DFT results

Q: What does r2SCAN meta-GGA give for BaF6Si(331) [F-43m, cubic]?
A: The surface formation energy is 0.38 J/m^2.

Task: estimate the r2SCAN meta-GGA result for Bi3Ga5O12 [Ia-3d, cubic].
Answer: theoretical density 7.88 g/cm³, decomposition energy ΔEd (compound minus competing phases) 25 meV atom⁻¹ and cohesion energy 4.54 eV atom⁻¹

Q: What does r2SCAN+rVV10 give for O3RbV [Pbcm, orthorhombic]?
A: The formation energy is -2.57 eV atom⁻¹.

Q: What does r2SCAN meta-GGA give for Ag3AuCd(10-1) [P2_1/m, monoclinic]?
A: The electron work function is 4.17 eV.

Task: estimate the r2SCAN meta-GGA result for the (100) surface of Ti3InB [Pm-3m].
Answer: r2SCAN molecular adsorption energy of NH3 -1.11 eV

Task: estimate the r2SCAN meta-GGA result for a neutral O vacancy in BiInTeO6 [P-31c].
Answer: change in net magnetic moment per vacancy 0.00 μB

Q: What does r2SCAN meta-GGA give for Ni9Ge4B2 [I-42m]?
A: The magnetization M is 0.00 μB per atom.

Q: What does the study of adsorption in HSE06+D4 (starting from r2SCAN's structures) give for CaGa3Ir(110) [Pm-3m, cubic] (remark: on one of two sides that nearly tie)?
A: The E_ads(H) from HSE06+D4 is -0.69 eV and the HSE06+D4 adsorption energy difference (H minus S) is 1.62 eV.

Q: What does r2SCAN+rVV10 give for Ni5Se8(211) [F-43m, cubic] (NM calculation)?
A: The surface formation energy is 0.68 J/m^2.

Task: estimate the r2SCAN+rVV10 result for Sc2BC2 [I4/mmm].
Answer: shear modulus 79 GPa and modulus of elasticity 202 GPa

Task: estimate the HSE06 hybrid DFT result for aluminate sodalite Al6Cd4O12Te.
Answer: calculated minimum direct band gap 3.94 eV

Task: estimate the r2SCAN meta-GGA result for Hf2InMo [P4/mmm, tetragonal].
Answer: shear modulus 61 GPa and modulus of elasticity 158 GPa

Q: What does r2SCAN+rVV10 give for La5O2Zn2(011) [Ima2, orthorhombic]?
A: The surface formation energy is 0.97 J/m^2.

Q: What does r2SCAN meta-GGA give for Fe3Ni12Rh [P4/mmm, tetragonal]?
A: The magnetization M is 1.21 μB per atom.

Q: What does r2SCAN+U give for MgO6V3 [P1, triclinic]?
A: The formation energy is -2.54 eV atom⁻¹.

Task: estimate the r2SCAN meta-GGA result for the (211) surface of Pr2Zr2O7 [Fd-3m].
Answer: surface formation energy 1.83 J/m^2

Task: estimate the HSE06 hybrid DFT result for GaHgSbTe [R3m, rhombohedral].
Answer: calculated minimum direct band gap 0.15 eV, theoretical density 6.76 g/cm³ and decomposition energy ΔEd (compound minus competing phases) 11 meV atom⁻¹

Q: What does r2SCAN meta-GGA give for O64SbSc15Ta16 [C2, monoclinic]?
A: The theoretical density is 6.95 g/cm³, the decomposition energy ΔEd (compound minus competing phases) is 12 meV atom⁻¹ and the cohesion energy is 7.28 eV atom⁻¹.

Q: What does r2SCAN meta-GGA give for C24FN12Sc12Zr24 [R3, rhombohedral] (NM calculation)?
A: The theoretical density is 5.74 g/cm³, the cohesion energy is 7.06 eV atom⁻¹ and the density of states at the Fermi level is 0.108 per eV per atom.

Q: What does r2SCAN meta-GGA give for Pd2SbTb5 [I4/mcm, tetragonal] (remark: 4f moments left out)?
A: The magnetization M is 0.00 μB per atom.

As measured, Al3Mn (phase not stated) has a band gap of 0 eV (metallic, no gap).
Q: What does r2SCAN+DMFT at 600 K with a fixed double counting, paramagnetic give for Al3Mn [I4/mmm, tetragonal] (double counting: fixed, kelvin: 600)?
A: The DMFT gap in the paramagnetic phase is 0.0 eV and the largest equal-time local moment ⟨m_z²⟩^(1/2) from dynamical mean-field theory (DMFT) is 2.32 μB.

Task: estimate the r2SCAN+rVV10 result for Hf2CoIn [Fm-3m].
Answer: incompressibility 135 GPa

Q: What does the study of doping limits (r2SCAN+rVV10, against HSE06's band edges) give for ordered Mg0.25Hg0.75Se [P-43m, cubic]?
A: The n-type Fermi-level limit below EC is -0.57 eV and the p-type pinning energy relative to the VBM is 0.08 eV.

Task: estimate the r2SCAN meta-GGA result for LiAuGa [P63/mmc].
Answer: theoretical density 9.42 g/cm³, decomposition energy ΔEd (compound minus competing phases) -42 meV atom⁻¹, cohesion energy 3.11 eV atom⁻¹ and density of states at the Fermi level 0.27 per eV per atom

Task: estimate the r2SCAN+rVV10 result for In3La2Mg [Fmmm, orthorhombic].
Answer: calculated band-gap energy 0.00 eV

Q: What does r2SCAN+rVV10 give for SrMg2N2 [P-3m1]?
A: The formation energy is -0.93 eV atom⁻¹.

Q: What does r2SCAN+U give for CrO8Pt2Ta [Immm, orthorhombic]?
A: The calculated band-gap energy is 0.72 eV.

Task: estimate the r2SCAN meta-GGA result for Zn2Sn2As3P [C2].
Answer: magnetization M 0.00 μB per atom

Task: estimate the HSE06 hybrid DFT result for AlCuHg2Se4 [I-4, tetragonal].
Answer: average volume per atom 25.4 Å3/atom

In experiments on Ba4Mn3O10 (Cmce), the ordered moment is 2.23 μB (orthorhombic, zigzag chains of face-sharing trimers, powder, for Mn, neutron diffraction).
Task: estimate the r2SCAN+U result for Ba4Mn3O10 [Cmce, orthorhombic].
Answer: max. atomic moment 2.55 μB, magnetic polarization J 0.00 T and energy by which FM order is favored over the best competing order -20 meV per magnetic atom

Task: estimate the a search for surface states (r2SCAN) result for Sr3Si2As4 [C2/c].
Answer: calculated extent of unoccupied surface states into the band gap 0.00 eV, calculated energy by which filled surface states extend into the bandgap 0.00 eV and calculated combined extension of occupied and unoccupied surface states into the gap 0.00 eV

Task: estimate the r2SCAN meta-GGA result for Ag2MgSe4Sn [I-42m, tetragonal].
Answer: shear modulus 13 GPa and modulus of elasticity 36 GPa